rock-salt RbBr [Fm-3m], on the r2SCAN+rVV10 structure by r2SCAN+rVV10 with independent particles and G0W0's gap, at long wavelengths -> real part of the refractive index 1.53, birefringence magnitude 0.000 [experiment: refractive index = 1.55 (rocksalt, single crystal)]
CdCl2-type NiCl$_{2}$, on the r2SCAN structure by HSE06 (remark: on the structure from r²SCAN, of the electrons alone, at long wavelengths) -> real part of the refractive index 1.85, birefringence magnitude 0.262
cubic CeO$_{2}$ by RPBE (remark: of the electrons alone, at long wavelengths) -> real part of the refractive index 2.82, birefringence magnitude 0.000 [experiment: refractive index = 2.2 (fluorite, infrared)]
rock-salt AgBr [Fm-3m], on the r2SCAN structure by r2SCAN with independent particles and G0W0's gap, at long wavelengths -> real part of the refractive index 2.20, birefringence magnitude 0.000 [experiment: refractive index = 2.253 (bromargyrite (halite type), at 589 nm)]
columbite CoNb$_{2}$O$_{6}$ by PBE0 (remark: of the electrons alone, at long wavelengths) -> real part of the refractive index 2.20, birefringence magnitude 0.117
chalcopyrite AgGaS2 [I-42d] by B3LYP (remark: of the electrons alone, at long wavelengths) -> real part of the refractive index 2.41, birefringence magnitude 0.0409 [experiment: refractive index = 2.32 (chalcopyrite), size of the birefringence = 0.054 (ne < no)]
Ba$_{3}$ZnSb$_{2}$O$_{9}$ [P6$_{3}$/mmc] by PBE (remark: of the electrons alone, at long wavelengths) -> real part of the refractive index 2.09, birefringence magnitude 0.0439
Sr2YNbO6 [P21/c], on the r2SCAN+rVV10 structure by r2SCAN (remark: of the electrons alone, at long wavelengths) -> real part of the refractive index 2.06, birefringence magnitude 0.0106
zircon (ZrSiO$_{4}$) by PBE (remark: of the electrons alone, at long wavelengths) -> real part of the refractive index 2.04, birefringence magnitude 0.0602 [experiment: refractive index = 1.923 (zircon, white light), size of the birefringence = 0.055 (zircon, single crystal, visible)]
diamond cubic Si [Fd-3m] by r2SCANh (remark: of the electrons alone, at long wavelengths) -> real part of the refractive index 3.33, birefringence magnitude 0.000 [experiment: refractive index = 3.4 (rounded)]
tetragonal TbPO$_{4}$ by B3LYP (remark: of the electrons alone, at long wavelengths) -> real part of the refractive index 1.73, birefringence magnitude 0.102 [experiment: refractive index = 1.866 (at 589 nm, along c)]
GdScO3 [Pnma], on the r2SCAN structure by HSE06 (remark: on the structure from r²SCAN, of the electrons alone, at long wavelengths) -> real part of the refractive index 2.05, birefringence magnitude 0.0490 [experiment: GdScO3 (Pnma): refractive index = 2.17 (film, ellipsometry at 400 nm)]
paraelectric SbSI [Pnma], on the r2SCAN+rVV10 structure by HSE06 (remark: on the structure from r²SCAN+rVV10, of the electrons alone, at long wavelengths) -> real part of the refractive index 2.95, birefringence magnitude 0.938 [experiment: SbSI (phase not stated): refractive index = 3.8 (greatest principal value)]
BaGa$_{2}$Ge$_{2}$O$_{8}$ [P2$_{1}$/c] by B3LYP (remark: of the electrons alone, at long wavelengths) -> real part of the refractive index 1.66, birefringence magnitude 0.0225
Sr(NO$_{3}$)$_{2}$ [Pa$\bar{3}$] by RPBE (remark: of the electrons alone, at long wavelengths) -> real part of the refractive index 1.53, birefringence magnitude 0.000 [experiment: refractive index = 1.5665 (cubic, at 589 nm)]
rock salt MgS by PBE+D3 (remark: of the electrons alone, at long wavelengths) -> real part of the refractive index 2.33, birefringence magnitude 0.000 [experiment: refractive index = 2.271 (at 589 nm, 298 K)]
Bi3FeMo2O12 [C2/c], on the r2SCAN+D4 structure by HSE06 (remark: on the structure from r²SCAN+D4, of the electrons alone, at long wavelengths) -> real part of the refractive index 2.27, birefringence magnitude 0.0962
hambergite (Be$_{2}$(BO$_{3}$)(OH)) by PBE+D3 (remark: of the electrons alone, at long wavelengths) -> real part of the refractive index 1.63, birefringence magnitude 0.0843 [experiment: refractive index = 1.59 (hambergite, at 589 nm, mean refractive index), size of the birefringence = 0.072 (hambergite, single crystal, at 589 nm, natural mineral)]
galena (PbS) [Fm-3m] by revPBE+D3 (remark: of the electrons alone, at long wavelengths) -> real part of the refractive index 4.08, birefringence magnitude 0.000 [experiment: refractive index = 4.3 (at 632 nm, 298 K)]
spinel CoCr$_{2}$O$_{4}$ [Fd$\bar{3}$m] by PBE0 (remark: of the electrons alone, at long wavelengths) -> real part of the refractive index 2.16, birefringence magnitude 0.000
orthorhombic CsPbBr$_{3}$, on the r2SCAN+rVV10 structure by r2SCAN (remark: of the electrons alone, at long wavelengths) -> real part of the refractive index 2.02, birefringence magnitude 0.0626
fluorite CdF$_{2}$ [Fm$\bar{3}$m] by HSE06+D3 (remark: of the electrons alone, at long wavelengths) -> real part of the refractive index 1.59, birefringence magnitude 0.000 [experiment: refractive index = 1.55 (at 589 nm)]
monoclinic Nd$_{2}$Ti$_{2}$O$_{7}$ [P2$_{1}$] by r2SCAN+D3 (remark: of the electrons alone, at long wavelengths) -> real part of the refractive index 2.26, birefringence magnitude 0.0997
PrScO3 [Pnma] by r2SCAN+D3 (remark: of the electrons alone, at long wavelengths) -> real part of the refractive index 2.14, birefringence magnitude 0.0531 [experiment: PrScO3 (Pnma): refractive index = 2.2 (film, ellipsometry at 400 nm)]